compound	space group	case	method	remark	result	expt.
ScTiFeCo₃	P6₃/mmc, no. 194	-	DFT-PBE	-	average volume per atom 13 A^3/atom	-
ordered CoSi₀.₅Ge₀.₅	P4/mmm, no. 123	+1% uniaxial strain parallel to [110]	PET-OMat-S (machine-learned potential)	-	average volume per atom 12 A^3/atom	-
ordered Ta₀.₅Nb₀.₅C	R3̄m, no. 166	-	PW91	-	average volume per atom 11 A^3/atom	-
ordered Sn₀.₂₅Ge₀.₂₅Si₀.₅O₂	Pm, no. 6	under biaxial strain of -2% in the (001) plane	DFT-PBE	-	calculated energy band gap 2.5 eV	-
In2Os2O7	Fd-3m	on the lattice of Bi2Os2O7	DFT-PBEsol	-	calculated energy band gap 0.0 eV	-
SbAlPAs	Pmm2, no. 25	-	DFT-HSE06	-	calculated energy band gap 0.0 eV	-
Li₂ErIn	Fm3̄m, no. 225	-	DFT-PBE	-	magnetization M 0.6 μB/atom	-
Na4TiP2O9	Cmme	-1% uniaxial strain along [001]	DFT-PBEsol	-	longest P bond length in the first coordination shell 1.577 angstrom; average transverse strain 0.236 %	-
YAgMg	P6̄2m, no. 189	using the YAgGe cell parameters	DFT-PBEsol	-	bulk modulus 95 GPa	-
Fe₃Co₄Ni	Amm2, no. 38	-	rSCAN	-	density of states within about 0.2 eV of the Fermi energy 0.807 states/eV per atom; spin polarisation in the vicinity of the Fermi level -68.68 %; max. atomic spin moment ms 2.809 Bohr magnetons	-
Mn₃SO₆	R3, no. 146	-	PET-OMat-S (machine-learned potential)	-	elastic tensor component C44 50.88 GPa; Poisson's ratio (Hill) 0.307; aggregate compressional wave velocity VP 6.720 km s⁻¹; transverse acoustic velocity vT in polycrystalline form 3.546 km s⁻¹; Debye temperature from elastic constants 539.0 K	-
Heusler TiCo₂Sn	Fm3̄m, no. 225	-	DFT-PBE	doubtful	density of states within about 0.2 eV of the Fermi energy 0.300 states/eV per atom	-
Na₂AuScF₆	Fm3̄m, no. 225	-	DFT-PBEsol	-	density ρ 3.982 g/cm³; ⟨dNN⟩ 2.252 angstrom; cell length a 8.752 angstrom; average nearest-neighbor distance at the 6-coordinate Au site 2.386 angstrom	-
CaCd₂P₂	P3̄m1, no. 164	-1.6% uniaxial strain parallel to [112̄0]	rSCAN	-	calculated Eg^dir 1.211 eV	unstrained CaCd2P2 (P-3m1): band gap 1.58 eV (powder, photoluminescence)
Fe₈Co₅Pd₃	Cmm2, no. 35	under biaxial strain of +1.5% in the (001) plane	DFT-PBE	-	magnetization M 2.0 μB/atom	-
ZrSeTe	P6₃mc, no. 186	-	PBE+D3(BJ)	doubtful	density of states within about 0.2 eV of the Fermi energy 0.225 states/eV per atom	-